1. zinc-blende HgSe (F-43m), (110) surface, 8.9 Å film: PET-MAD-S 1.6 (machine-learned potential) surface energy 0.2 J/m²
2. BaGeScSi, (010)-oriented film, roughly 8 angstroms thick, using the ordered phase's crystallographic axes, outermost germanium atoms replaced by lead: PW91 calculated bandgap 0.0 eV
3. orthorhombic CrHfN₃Ti (Imm2, no. 44), neutral hafnium monovacancy, 30-atom supercell, elemental reference states: r²SCAN+rVV10 (remark: doubtful: it includes the strain energy of another functional's geometry) formation enthalpy 2.9 eV
4. silicon (001) surface, hydrogen-terminated film, 12.2 Å thick: r2SCAN meta-GGA calculated bandgap 1.3 eV; vs expt.: bulk Si (diamond structure, Fd-3m): band gap = 1.12 eV
5. monoclinic AlAs₆In₅ (010) surface (Cm, no. 8), film 6.4 angstroms in thickness: GGA-PBEsol surface energy 0.6 J/m²
6. orthorhombic cesium monofluorophosphate (Pnma, no. 62): SevenNet-0 (machine-learned potential) volume per atom 22 Å³/atom; vs expt.: volume = 20.90 Å³/atom (240 K, diffraction)
7. B2NP (Cm), neutral P vacancy (site 2 of 3), 36-atom cell: GGA-PBEsol average outward movement of the atoms coordinating the defect site -0.184 angstrom, maximum change in position of a host atom 0.422 angstrom
8. hexagonal ordered Ta₀.₅Nb₀.₅C (112̄0) surface (P6̄m2, no. 187), film 5.6 angstroms in thickness: GGA-PBE surface energy 2.1 J/m²
9. CdCl₈HgZn₂, 2D sheet: HSE03 (remark: doubtful: it includes the strain energy of another functional's geometry) mixing enthalpy ΔH_mix with respect to CdZnCl₄ and HgZnCl₄ in the same 2D structure 0.604 meV/atom
10. trigonal InPtY (P31m, no. 157): r2SCAN meta-GGA cell parameter a 7.643 angstrom, cell length c 3.862 angstrom
11. InGaSe2 (P-3m1), sheet, 2 layers: MACE-MPA-0+D3(BJ) (machine-learned potential) cleaving energy 0.3 J/m²
12. cubic AlHO₂ (001) surface (Pa3̄, no. 205), film 9.5 angstroms in thickness: HSE06@PBE conduction band minimum below the vacuum level 2.3 eV
13. hexagonal S₂ScTl (112̄0) surface (P6₃/mmc, no. 194), film 5.7 angstroms in thickness: r2SCAN meta-GGA (remark: doubtful: it includes the strain energy of another functional's geometry) surface energy 0.7 J/m²
14. rhombohedral ordered Si₀.₅Ge₀.₂₅Sn₀.₂₅ (R3m, no. 160), arsenic-for-tin substitution, substitution level 1/7: PET-OMAD-S (machine-learned potential) substitution energy E_sub -0.1 eV
15. Zn (Fm-3m), (001) surface, 7.7 Å film: GGA-PBE calculated bandgap 0.0 eV; vs expt.: bulk Zn (P63/mmc): band gap = 0 eV (a metal, no gap)
16. hexagonal NbSe₂Te₂W (P6̄m2, no. 187), antimony-for-tungsten substitution, substitution level 1/4: rev-vdW-DF2 density of states within about 0.4 eV of the Fermi energy 0.547 states/eV per atom